Bulk modulus: calculated and measured

chalcopyrite AgInTe2. Calculations give 52.54 GPa with DFT-LDA, 43.94 GPa with WC, 36.65 GPa with GGA-PBE, 40.46 GPa with PET-MAD-S 1.6 (machine-learned potential) and 42 GPa with r²SCAN. In the lab it is 34.01 GPa (powder) and 29.6 GPa (chalcopyrite).

LiN3 (C2/m). Calculations give 39.5 GPa with r²SCAN, 33.1 GPa with MS2, 48.8 GPa with DFT-LDA, 34.6 GPa with HSE and 36.7 GPa with GGA-PBEsol. Measurements give 19.1 GPa (equation of state).

Mn2In2O7 (Fd-3m). Calculations give 219 GPa with r2SCAN+U, 224 GPa with r²SCAN and 230 GPa with r2SCAN+rVV10. Measurements give 240 GPa (powder, high-pressure X-ray diffraction).

Fe3Al2Si3O12 (Ia-3d). Calculations give 176 GPa with PBE0, 185 GPa with DFT-LDA, 187 GPa with HSEsol, 175 GPa with HSE and 165 GPa with B3LYP. Measurements give 180 GPa (almandite (garnet), 298 K, isothermal, K' fixed at 4.0, X-ray diffraction), 176 GPa (garnet, 298 K), 175 GPa (almandine, isothermal, static compression) and 168 GPa (garnet (almandite), 298 K, isothermal, K0' set to 5.45, X-ray diffraction).

SrF2 (Pnma). Calculations give 70.52 GPa with GGA-PBEsol, 74 GPa with r²SCAN and 67.96 GPa with PET-OMAD-S (machine-learned potential). Measurements give 74 GPa (powder, diamond-anvil X-ray diffraction).

NaBrO3 (P213). Calculations give 27.3 GPa with PBE0, 27.2 GPa with HSE, 32.6 GPa with r²SCAN, 23.4 GPa with AM05 and 24.5 GPa with GGA-PBE. Measurements give 29.96 GPa (cubic, single crystal, 298 K, Hill average of single-crystal constants, adiabatic, ultrasonic pulse), 30.8 GPa (298 K, adiabatic), 30.9 GPa (single crystal, 298 K, from single-crystal elastic constants) and 29.71 GPa (cubic, single crystal, 300 K, Hill average of single-crystal constants, adiabatic, ultrasonic pulse).

orthorhombic Mo2C. Calculations give 308 GPa with r²SCAN, 330 GPa with DFT-LDA and 315 GPa with r2SCAN+rVV10. Experiment gives 307 GPa (by high-pressure x-ray diffraction).

KClO4 (Pnma). Calculations give 26 GPa with r2SCAN+rVV10 and 21.6 GPa with r²SCAN. In the lab it is 19.3 GPa.